Calculated properties

crystal  symmetry  system  measured  method  B_0 [GPa]
monoclinic TaSi3C2Ge2  #6  -  -  SevenNet-l3i5 (machine-learned potential)  123
tetragonal TiTaW2Mo4  #123  -  -  PBEsol  263
GaSb  -  -  bulk modulus = 56 GPa (polycrystal, 298 K)  PET-MAD-S 1.6 (machine-learned potential)  49
cubic NiB  #221  -  -  PBE  277
trigonal InGaAlAs3  #156  -  -  PBE  58
ZnTe  -  -  bulk modulus = 51 GPa  PBEsol+U  51
tetragonal PbCaVO4  #107  -  -  PET-OMat-S (machine-learned potential)  116
cubic VB  #225  -  -  LDA  261
beta-CsCl  -  -  CsCl (CsCl structure, Pm-3m): bulk modulus = 17.12 GPa (Murnaghan fit to 45 kbar, piston displacement compression)  PBEsol  15
monoclinic CaHfAg7Hg3  #6  -  -  MACE-MPA-0 (machine-learned potential)  56
B2 ScAl  -  -  -  PBE  77
2H-SiC  #186  initial structure: wurtzite  SiC (B3, F-43m): bulk modulus = 211 GPa (derived from elastic constants)  vdW-DF-cx  220